We ran HSE06 on W₂NbGe₂ (space group P4/mbm, No. 127) (lattice fixed to that of Hf₂NbGe₂) and found that its calculated band gap is 0.0 eV.

We ran DD-r2SCANH on SiCl3 (space group R-3) (+1.5% shear strain between [1-100] and [11-20]) (remark: doubtful: the k-points may have missed a band edge, or a crossing of bands) and found that its calculated band gap is 8.5 eV.

We ran HSE06 on Fe₆Co₂MnNi (space group P4mm, No. 99) (remark: doubtful: the cell isn't fully relaxed) and found that its calculated band gap is 0.0 eV.

When ZnCdTaN₃ (space group Cm, No. 8) is calculated with HSE06, the calculated band gap is 2.7 eV.

When CrNb₄ (space group C2/m, No. 12) is calculated with HSE06, the calculated band gap is 0.0 eV.

When Ag₂O₃ (silver(III) oxide) (space group Fdd2, No. 43) (+2% (100) biaxial strain) is calculated with HSEsol, the calculated band gap is 1.6 eV.

We ran RS-DDH on C₂H₉N₄O₄Bi (space group Cc, No. 9) and found that its calculated band gap is 6.3 eV.

We ran r2SCAN0 on In3Al2BP6 (space group P3m1) (at 1.5 GPa) and found that its calculated band gap is 1.4 eV.

We ran M11 on Cu2HgSiS3Se (space group Cm) and found that its calculated band gap is 5.8 eV.

We ran SCAN on LaTlInYSe4 (space group P2/m) and found that its calculated band gap is 1.3 eV.

When CaCu2Al (space group R-3m) (on the lattice of BaCu2Al) is calculated with PBEsol, the calculated band gap is 0.0 eV.

We ran HSE12s on a sheet of Ge2Bi2S5 (on the lattice of Ge2Bi2Se5) and found that its calculated band gap is 0.8 eV.

We ran PBEsol on Sc₅GaN₆ (space group P4/mmm, No. 123) and found that its calculated band gap is 0.0 eV.

We ran MS0 on BaAg₂InSe₄ (space group I4̄2m, No. 121) and found that its calculated band gap is 0.0 eV.

When chalcopyrite zinc germanium arsenide is calculated with AM05, the calculated band gap is 0.2 eV. Experiment gives it a band gap of 1.15 eV.

We ran HSE03 on Hf3Zr2In3 (space group Immm) and found that its calculated band gap is 0.0 eV.

When K₂AuCuTe₂ (space group C2/m, No. 12) is calculated with LDA, the calculated band gap is 1.1 eV.

We ran WC on Ti₂BiAs (space group R3̄m, No. 166) (lattice fixed to that of Zr₂BiAs) and found that its calculated band gap is 0.0 eV.

When Y₂AsBi (space group P4/mmm, No. 123) is calculated with MS-B86bl, the calculated band gap is 0.0 eV.

When 6H-silicon carbide (+5.4% [112̄0]/[11̄00] shear strain) is calculated with DD-RSH-CAM, the calculated band gap is 2.6 eV. When unstrained SiC (6H, P63mc) is measured, the band gap is 2.86 eV (298 K, indirect).

We ran r2SCAN on super-tetragonal bismuth ferrite and found that its calculated band gap is 1.6 eV.

When SrMnIn₃ (space group Pm3̄m, No. 221) (-1% uniaxial strain parallel to [001]) is calculated with r2SCAN, the calculated band gap is 0.0 eV.

When zinc-blende magnesium selenide (space group F4̄3m, No. 216) (+3% biaxial strain in (001), no Poisson relaxation) is calculated with HSE06, the calculated band gap is 3.3 eV. When unstrained MgSe (zincblende, F-43m) is measured, the band gap is 4.0 eV.

We ran rSCAN on GeSnO3 (space group R3m) and found that its calculated band gap is 1.5 eV.